First-principles data

We ran r2SCAN+D4 on KAgO2 in C2/c (+1.5% biaxial strain in the (001) plane, other dimensions held) and found that its calculated E_g^dir is 1.837 eV.
When Ti₂InC in R3m is calculated with LDA, the enthalpy of formation is -0.77 eV/atom.
When CdAuCsSe₂ in Cmme is calculated with r2SCAN (remark: doubtful), the hole conductivity effective mass (directional harmonic mean) is 0.814 m_0.
When MgCa₂NSb in P4/mmm is calculated with optPBE-vdW, the lowest Γ-point phonon frequency excluding acoustic modes (imaginary reported as negative) is 75.97 cm-1.
When Mg₂SrAs₂ in I4/mmm is calculated with PBEsol, the bulk modulus B_0 is 45 GPa.
We ran PBEsol on AgRhSe2 in R3m (remark: without LO-TO splitting) and found that its ω_max(Γ) is 256 cm-1.
When CsRbAu2I2F4 in Cm is calculated with HSE06 (remark: doubtful: it includes the strain energy of another functional's geometry), the enthalpy of formation is -1.48 eV/atom.
We ran PBEsol on BiY₆O₁₂ in R-3 (uniaxial ε_[0001] = -2.4%, ε_⊥ = 0) (remark: without LO-TO splitting) and found that its ω_max(Γ) is 642 cm-1.
When Al₃RhTa₂ in P6₃/mmc is calculated with mBEEF, the DOS near E_F (about ±0.4 eV) is 0.535 states/eV per atom.
We ran TM on cadmium gallium telluride (CdGa₂Te₄) in R-3m and found that its DOS near E_F (about ±0.2 eV) is 0.145 states/eV per atom.
When MoWNbTa in I4/mmm (biaxial ε_∥ = -1%, (001) plane) is calculated with PBEsol (remark: without LO-TO splitting), the ω_max(Γ) is 254 cm-1.
When Pt₃NiTa₆ in Amm2 is calculated with PET-OMat-S (machine-learned potential), the V/N is 16.8 A^3/atom.
We ran r2SCAN+D3(BJ) on AlAuSSe in Pm and found that its crystallographic density D_x is 5.995 g/cm3, its mean nearest-neighbour distance is 2.375 Å, its cell parameter a is 6.459 Å, its unit cell dimension b is 3.650 Å, its c-axis length is 8.466 Å and its conventional unit-cell parameter β is 111.6 °.
We ran MEAM (force field) on PtNi4 in I4/m (-3% uniaxial strain along [110]) and found that its E_strained − E_unstrained is 6.694 meV atom⁻¹ and its tension-positive uniaxial stress is -5.933 GPa.
We ran r2SCAN on ZnAu₂Sr₂Si₅ in Amm2 ([100] axis strained uniaxially by -1%) and found that its cell parameter a is 6.212 Å, its unit cell dimension b is 6.207 Å, its c-axis length is 10.19 Å, its crystallographic density D_x is 6.550 g/cm3, its mean nearest-neighbour distance is 2.676 Å and its shortest Zn–neighbor distance in the first coordination shell is 2.585 Å.
We ran PBEsol on LiYAg2P2 in P-3m1 and found that its shear modulus (VRH average) is 37.68 GPa, its Hill Young's modulus E_H is 99.22 GPa, its elastic constant C11 is 187.6 GPa, its elastic constant C12 is 72.10 GPa, its elastic constant C13 is 44.82 GPa and its elastic constant C33 is 132.5 GPa.
When BaSnF4 (tetragonal, P4/nmm) is measured, the density is 5.15 g/cm³ (X-ray density). We ran PBEsol on barium tetrafluorostannate (BaSnF₄) in Amm2 and found that its cell parameter a is 5.826 Å, its unit cell dimension b is 6.166 Å, its c-axis length is 6.216 Å, its crystallographic density D_x is 4.939 g/cm3, its mean nearest-neighbour distance is 2.321 Å and its average distance between Ba and its 8 nearest neighbours is 2.663 Å.
We ran r2SCAN on NiPdSi₂ in Pmn2₁ and found that its DOS near E_F (about ±0.2 eV) is 0.284 states/eV per atom.
Measurements on KCuO (I4/mmm) find a = 9.35, c = 5.44 Å (diffraction). Measurements on KCuO (KAgO type, I-4m2) find a density of 3.32 g/cm³ (X-ray density). When KCuO in I4/mmm is calculated with HSE06, the cell parameter a is 9.358 Å, the c-axis length is 5.503 Å, the crystallographic density D_x is 3.271 g/cm3, the mean nearest-neighbour distance is 2.127 Å, the shortest Cu–neighbor distance in the first coordination shell is 1.827 Å and the longest center-to-vertex distance in the Cu coordination polyhedron is 1.827 Å.
We ran r2SCAN on KRbO₂ in C2/c ([001] axis strained uniaxially by +1.5%) and found that its lowest Γ-point phonon frequency excluding acoustic modes (imaginary reported as negative) is 67.40 cm-1.
We ran PET-MAD-S 1.6 (machine-learned potential) on AgV₅ in Cmmm and found that its lowest Γ-point phonon frequency excluding acoustic modes (imaginary reported as negative) is 99.01 cm-1.
When Hf2Ge in I4/mcm (+1% uniaxial strain along [110]) is calculated with r2SCAN+SOC, the V/N is 19.3 A^3/atom.
We ran r2SCAN on Cu₂GeSTe₂ in Imm2 ([001] axis strained uniaxially by +3%) and found that its DOS near E_F (about ±0.2 eV) is 0.259 states/eV per atom, its E_strained − E_unstrained is 2.431 meV atom⁻¹ and its tension-positive uniaxial stress is 1.144 GPa.
We ran r2SCAN+D3(BJ) on Ag3Au3TaNbS8 in C222 and found that its hole conductivity effective mass (directional harmonic mean) is 0.606 m_0, its max. Γ phonon freq. (computed cell) is 386.1 cm-1 and its mixing energy relative to Ag₆TaNbS₈ and Au₆TaNbS₈ in the P-4m2 structure is 1.88 meV atom⁻¹.
Experimentally, GaMgY (P-62m) at ambient pressure has a volume of 22.47 Å³/atom (293 K, diffraction). When GaMgY in P6₃mc (at 4 GPa) is calculated with MS1, the V/N is 21.3 A^3/atom.
We ran SevenNet-l3i5 (machine-learned potential) on LiLa2C3O9F in P-6m2 and found that its enthalpy of formation is -2.39 eV/atom.
We ran M06-SX on ScTlF₆ in R-3 ([0001] axis strained uniaxially by +2.4%) and found that its calculated E_g^dir is 6.987 eV.
When In₃AsSb₂ in P3m1 (at the lattice parameters of In₃PSb₂) is calculated with r2SCAN (remark: without LO-TO splitting), the ω_max(Γ) is 213 cm-1.
We ran HLE17 on AuRb₄I₃ in Cmmm (at 2 GPa) and found that its calculated energy band gap is 4.06 eV.
When Rb₂SeBr₄ in I4/mmm is calculated with r2SCAN+SOC, the enthalpy of formation is -1.32 eV/atom.
In experiments on CdTe (F-43m), the volume is 34.01 Å³/atom (diffraction). We ran mBEEF on zinc-blende CdTe in F-43m and found that its V/N is 35.4 A^3/atom.
We ran LDA on Al₂ScN₃ in I-4m2 ([100] axis strained uniaxially by -0.75%) and found that its calculated E_g^dir is 2.283 eV.